When Zn₃Au₃Cs₂ in P3m1, #156 is calculated with r2SCAN, the calculated band gap is 0.00 eV.
When InPt₅Si in P4/mmm, #123 is calculated with r²SCAN with the coupling to phonons, the γ (r2SCAN) is 9.49 mJ/(mol K²).
We ran PBEsol on Hf₂MgN₃ in R3m, #160 and found that its total magnetic moment per atom is 0.00 μB/atom.
When BiInO4 in Cmmm is calculated with HSE06, the calculated minimum vertical gap between the valence and conduction bands is 0.73 eV.
When AlYN₂ in P3m1, #156 is calculated with r²SCAN+rVV10, the calculated band gap is 2.81 eV.
We ran r²SCAN+rVV10 on NiRb₂Cl₆ in Fm3̄m, #225 and found that its calculated Kane energy E_P of the lowest direct interband transition is 0.00 eV and its calculated optical absorption edge minus bandgap is 0.65 eV.
We ran PBEsol on CuBiO₂ in P2₁/m, #11 and found that its total magnetic moment per atom is 0.00 μB/atom.
When Hg₂LiKAs₂ in P3̄m1, #164 (temperature: 300) is calculated with r2SCAN, the undoped Seebeck coefficient at room temperature on which both scattering models agree is -4 μV/K.
We ran HSE06 with spin-orbit coupling on CaLiSb in Pnma, #62 and found that its calculated band gap is 1.06 eV.
When Ag₂TaHf₃ in P4mm, #99 is calculated with r2SCAN, the crystal density is 13.12 g/cm³, the E_hull (compound itself excluded from the hull) is 136 meV per atom, the cohesive energy E_c is 5.42 eV/atom and the total DOS at the Fermi energy is 0.78 per eV per atom.
When LiTh3AsO5 in P4/nmm (temperature: 300) is calculated with Boltzmann equation in r²SCAN, the κ_l,avg (300 K, phonon BTE, r2SCAN) is 7.71 W m⁻¹ K⁻¹, the lattice thermal conductivity along the least conductive direction at room temperature (r2SCAN) is 2.89 W m⁻¹ K⁻¹, the lattice thermal conductivity anisotropy κ_max/κ_min at room temperature (r2SCAN) is 3.5, the mean fractional phonon linewidth ⟨Γ/ω⟩ at room temperature from r²SCAN is 1.7 % and the relative coherence contribution to the lattice thermal conductivity at room temperature (BTE, r2SCAN) is 5 %.
Experiment gives AgF (Fm-3m) a band gap of 2.8 eV. We ran HSE06 on B1 AgF and found that its bandgap calculated with the HSE06 hybrid functional is 1.36 eV.
When GaF₃ in Pm3̄m, #221 is calculated with r2SCAN (remark: without LO-TO splitting), the highest phonon wavenumber at q = 0 (without LO–TO splitting) is 594 cm⁻¹.
We ran r²SCAN+rVV10 on CdLa₂S₄ in I4̄2d, #122 and found that its ΔE_f is -1.97 eV/atom.
When SnCoTiLi in F4̄3m, #216 is calculated with r²SCAN+rVV10, the DOS effective mass of electrons m_de is 8.78 mₑ, the smallest principal value of the conduction-band effective mass tensor is 3.81 mₑ, the maximum directional electron effective mass is 3.81 mₑ, the energy separation to the next conduction band at the CBM is 0.29 eV, the hole DOS mass is 6.03 mₑ and the smallest principal effective mass of holes is 1.43 mₑ.
When cubic YH₃ is calculated with HSE06 with spin-orbit coupling, the signed inversion gap at the HSE06 level (positive if normal, negative if inverted) is -0.46 eV, the E_g (HSE06+SOC) is 0.00 eV and the HSE06 topologically non-trivial gap is 0.00 eV.
When NiLi₂Si in P4/nmm, #129 is calculated with r2SCAN, the total magnetic moment per atom is 0.00 μB/atom.
We ran the Bethe-Salpeter equation (on r²SCAN's bands) on Zn₂H₃BF₄ in Pmn2₁, #31 and found that its S_1 exciton binding energy (BSE) is 1.248 eV, its energy separation from S_1 to the first bright excitonic state is 232 meV, its splitting between the lowest singlet and the first non-dark singlet is 232 meV, its total oscillator strength of the lowest bright exciton is 5.92 per nm³, its oscillator strength of the first bright exciton along its strongest polarization direction is 17.8 per nm³ and its E(S_1) − E(T_1) is 312.6 meV.
We ran r2SCAN on InMg₅ in P3̄m1, #164 and found that its total magnetic moment per atom is 0.00 μB/atom.
We ran r²SCAN with spin-orbit coupling on KLuZnPo3 in Cmcm and found that its r2SCAN+SOC band gap is 0.50 eV.
When LuHSe in P-6m2 is calculated with HSE06, the calculated band gap is 2.54 eV.
We ran r²SCAN+rVV10 on Rb2NaBiCl6 in R-3 and found that its total magnetic moment per atom is 0.00 μB/atom.
As measured, ZnNa2SiO4 (Pc) has a volume of 12.51 Å³/atom (diffraction). When ZnNa₂SiO₄ in Pc, #7 is calculated with r²SCAN+rVV10, the volume is 12.3 A^3/atom.
When AuNaS₂ in C2/m, #12 is calculated with r²SCAN with spin-orbit coupling, the r²SCAN spin-splitting energy ΔE at the VBM is 0.000 meV, the r2SCAN Rashba coefficient α_R at the valence band maximum is 0.00 eV Å, the r²SCAN spin-splitting energy ΔE at the CBM is 0.000 meV, the r2SCAN Rashba coefficient α_R at the CBM is 0.00 eV Å and the valley splitting Δ_v of the valence band edge at the r²SCAN level is 0.000 meV.
We ran PBEsol on TiSe₂O₆ in P2₁, #4 and found that its largest e_33 over all crystal orientations is 1.38 C m⁻², its maximum longitudinal piezoelectric coefficient d_33 is 52.3 pC/N, its piezoelectric voltage coefficient g_33 along the direction of its maximum is 352.8 mV m/N, its largest shear component of the piezoelectric tensor d_ij is 47.5 pC/N, its hydrostatic piezoelectric coefficient d_h is 37.7 pC/N and its largest squared coupling factor of the longitudinal thickness mode is 13.5 %.
We ran PBE on AlOs₂Si in Fm3̄m, #225 and found that its crystal density is 13.68 g/cm³, its E_hull (compound itself excluded from the hull) is 21 meV per atom, its cohesive energy E_c is 6.58 eV/atom and its total DOS at the Fermi energy is 0.48 per eV per atom.
Experimentally, BaTe (Fm-3m) has a volume of 42.62 Å³/atom (diffraction). When BaTe in Cmcm, #63 is calculated with r²SCAN+rVV10, the volume is 40.1 A^3/atom.
We ran r²SCAN+rVV10 on VLi₂SbO₆ in R3, #146 and found that its crystal density is 4.90 g/cm³, its E_hull (compound itself excluded from the hull) is 74 meV per atom and its cohesive energy E_c is 4.96 eV/atom.
When Pt₂IrPa in P4/mmm, #123 is calculated with r2SCAN, the total magnetic moment per atom is 0.00 μB/atom.
When In₂Pt₂Ba in I4/mmm, #139 is calculated with r²SCAN+rVV10, the width of the hyperbolic energy window is 0.00 eV, the chroma C* is 11, the CIELAB L* is 74, the a* is 11, the color coordinate b* is -1 and the minimum ħω_p over polarizations is 4.66 eV.
When irarsite (IrAsS) in P2₁3, #198 is calculated with r²SCAN with spin-orbit coupling, the r²SCAN spin-splitting energy ΔE at the CBM is 0.000 meV, the r²SCAN spin-splitting energy ΔE at the VBM is 135 meV, the r2SCAN Rashba coefficient α_R at the CBM is 0.02 eV Å and the valley splitting Δ_v of the valence band edge at the r²SCAN level is 0.000 meV.
We ran r2SCAN on rhombohedral NaAsF6 in R-3 and found that its calculated band gap is 6.68 eV.